Computed values

PBE0 run on GdPd₃ intermetallic in Pm-3m, #221 finished: enthalpy of formation = -1.01 eV atom⁻¹; vs experiment: formation enthalpy = -319 kJ/mol (powder, direct synthesis calorimetry)
r²SCANh run on Tb₂Ba₃P₄S₁₆ in Pbcn, #60 (remark: 4f levels left out) finished: computed minimum direct band gap = 3.40 eV
revPBE+D3 run on CaTe₂O₅ in P2₁/c, #14 (remark: of the electrons alone, at long wavelengths) finished: optical refractive index = 1.99, double refraction = 0.188
HSE06+D3 run on La₂Ti₂O₇ (lanthanum dititanate) in P2₁, #4 (remark: of the electrons alone, at long wavelengths) finished: optical refractive index = 2.19, double refraction = 0.0885
rVV10 run on Ruddlesden-Popper distrontium titanate finished: lattice parameter a = 3.921 Å, c-axis length = 12.710 Å; vs experiment: a = 3.88, c = 12.6 Å (K2NiF4 type, X-ray diffraction)
HSEsol run on CsCl-type caesium auride in Pm-3m, #221 finished: average volume per atom = 37.6 Å3/atom; vs experiment: volume = 38.60 Å³/atom (293 K, diffraction)
RPBE run on cubic pyrochlore silver metaantimonate finished: average volume per atom = 14.6 Å3/atom; vs experiment: volume = 13.44 Å³/atom (298 K, diffraction)
B3LYP run on RbCoF3 in Pm-3m finished: enthalpy of formation = -2.76 eV atom⁻¹
PBE+U run on Fe2GeO4 in Fd-3m finished: average volume per atom = 11.1 Å3/atom; vs experiment: volume = 10.63 Å³/atom (diffraction)
DFT-PBEsol run on RbTiO(AsO₄) (RTA) in Pna2₁, #33 finished: average volume per atom = 14.9 Å3/atom; vs experiment: volume = 14.78 Å³/atom (10 K, diffraction)
vdW-DF2 run on KI (potassium iodide) in Fm-3m, #225 finished: longitudinal sound velocity = 2.70 km/s, shear sound velocity = 1.49 km/s, Debye temp. = 132 K; vs experiment: longitudinal speed of sound = 2.498 km/s (rock salt, single crystal, 300 K, Hill average of single-crystal constants, ultrasonic pulse), transverse speed of sound = 1.387 km/s (rock salt, single crystal, 298 K, Hill average of single-crystal constants, ultrasonic pulse), Debye temperature = 130.8 K (NaCl structure, from elastic constants, near 0 K)
r²SCAN+rVV10 run on α-chromic oxide (remark: with HSE06's ε∞) finished: frequency of the highest optical mode at Γ with LO–TO splitting = 755 cm-1
DFT-PBEsol run on AuCu3-type Pd₃Lu finished: enthalpy of formation = -0.89 eV atom⁻¹
PBE+D3 run on delafossite palladium cobalt oxide in R-3m, #166 finished: lattice parameter a = 2.836 Å, c-axis length = 17.769 Å; vs experiment: a = 2.83, c = 17.743 Å (delafossite)
r²SCAN+D3 run on cesium mercury sulfide Cs₂Hg₃S₄ in Ibam, #72 finished: enthalpy of formation = -0.75 eV atom⁻¹
SCAN run on bismuth titanium oxide Bi₁₂TiO₂₀ in I23, #197 finished: lattice parameter a = 10.177 Å; vs experiment: a = 10.177 Å (sillenite, single crystal)
HSE06+D3 run on ilmenite-type magnesium metasilicate finished: average volume per atom = 8.5 Å3/atom; vs experiment: volume = 8.75 Å³/atom (diffraction)
revPBE run on lanthanum osmium antimonide LaOs₄Sb₁₂ in Im-3, #204 finished: enthalpy of formation = -0.17 eV atom⁻¹
HSEsol run on BaMnF₄ (barium manganese tetrafluoride) in Cmc2₁, #36 finished: lattice parameter a = 4.186 Å, b lattice parameter = 15.039 Å, c-axis length = 5.921 Å; vs experiment: a = 4.22, b = 15.1, c = 6 Å (255 K, diffraction, on the paper's own axes)
AM05 run on rutile manganese difluoride in P4₂/mnm, #136 finished: elastic tensor component C33 = 154 GPa, elastic tensor component C44 = 26.2 GPa, elastic tensor component C66 = 63.9 GPa; vs experiment: C33 = 165.3 GPa (295 K, average of earlier room-temperature measurements), C44 = 30.9 GPa (rutile, single crystal, resonance frequency), C66 = 74.42 GPa (single crystal, 200 K, ultrasonic velocity)
vdW-DF3-opt2 run on CaC2-type lanthanum carbide finished: lattice parameter a = 3.913 Å, c-axis length = 6.556 Å; vs experiment: a = 3.94, c = 6.572 Å (body-centred tetragonal)
HSEsol run on η-Ni₃Ti in P6₃/mmc, #194 finished: average volume per atom = 11.0 Å3/atom; vs experiment: volume = 11.67 Å³/atom (diffraction)
DFT-PBEsol run on alamosite (lead(II) metasilicate) finished: computed minimum direct band gap = 3.09 eV
r²SCAN+D3 run on (NH4)6Sb4(SO4)3F12 in P3 (remark: of the electrons alone, at long wavelengths) finished: optical refractive index = 1.60, double refraction = 0.00754
revTPSS run on hexagonal FeGe in P6/mmm finished: site-resolved spin magnetic moment of Fe = 1.54 μ_B; vs experiment: ordered moment = 1.6 μB (single crystal, for Fe, 4.2 K, single-crystal neutron diffraction)
PET-OMat (a learned potential that was trained on PBE), at its own relaxed structure and not DFT's run on KOH (caustic potash) in P2₁/c, #14 finished: average volume per atom = 14.3 Å3/atom; vs experiment: volume = 14.04 Å³/atom (diffraction)
revPBE run on rock-salt barium monotelluride finished: lattice parameter a = 7.141 Å; vs experiment: a = 6.99 Å (powder, X-ray diffraction)
PBEsol with its own U and V run on MgFe₂O₄ (magnesium ferrite) in Imma, #74, on the r2SCAN+U structure finished: computed bandgap energy = 2.40 eV
RPBE run on LaPO₄ (lanthanum orthophosphate) in P2₁/c, #14 finished: enthalpy of formation = -2.84 eV atom⁻¹; vs experiment: formation enthalpy = -1994 kJ/mol (powder, 298 K, oxide melt solution calorimetry)
vdW-DF-cx run on lawsonite (CaAl₂Si₂O₇(OH)₂·H₂O) in Cmcm, #63 finished: lattice parameter a = 5.835 Å, b lattice parameter = 8.836 Å, c-axis length = 13.166 Å; vs experiment: a = 5.852, b = 8.797, c = 13.126 Å (296 K, diffraction, on the paper's own axes)
B3LYP run on nickel molybdenum oxide Ni₂Mo₃O₈ in P6₃mc, #186, on the r2SCAN+U structure finished: computed bandgap energy = 2.97 eV; vs experiment: band gap = 1.7 eV (polar hexagonal A2Mo3O8 (kamiokite type), single crystal, optical transmittance)
LC-ωPBE run on Zn2In2S5 in R3m, on the r2SCAN+rVV10 structure finished: computed bandgap energy = 5.32 eV; vs experiment: band gap = 2.62 eV (IIIa, 300 K, direct, E perpendicular to c, reflection)